Simulation summary

GGA-PBEsol gives Al₃P₂As [Imm2] ([001] axis strained uniaxially by -2.25%) a low-frequency dielectric constant of 11.
Experiment gives unstrained ZnS (F-43m) a static permittivity of 8.9 (300 K, oscillator fit to infrared reflectivity). GGA-PBEsol predicts that 4H-zinc(II) sulfide ((0001) plane strained biaxially by +1.5%) has a low-frequency dielectric constant of 9.
GGA-PBEsol gives Mg2Cd2CaZnO6 [Cm] (remark: doubtful) a low-frequency dielectric constant of 9.
As measured, Al0.75Sc0.25N (wurtzite, P63mc) has a static permittivity of 12.5 (film, along c, impedance spectroscopy). GGA-PBEsol gives ScAl3N4 [Pm-3m] a low-frequency dielectric constant of 34.
In experiments on unstrained LiTaO3 (R3c), the static permittivity is 43 (298 K). GGA-PBE gives ferroelectric LiTaO3 [R3c] (+2.4% biaxial strain in the (0001) plane, other dimensions held) a low-frequency dielectric constant of 52.
Measurements on LiF (Fm-3m) find a static permittivity of 9 (cubic). PBE+D3 gives rock-salt lithium fluoride a low-frequency dielectric constant of 9.
Experiment gives unstrained BaTiO3 (orthorhombic perovskite, Amm2) a static permittivity of 800 (213 to 268 K, approximate, below 100 MHz). GGA-PBEsol predicts that barium titanium oxide (BaTiO₃) [Amm2] ((001) plane strained biaxially by -1.6%) has a low-frequency dielectric constant of 68.
r²SCAN predicts that Ti₂ZrHfO₈ [Cm] ([010] axis strained uniaxially by -2%) has a low-frequency dielectric constant of 18.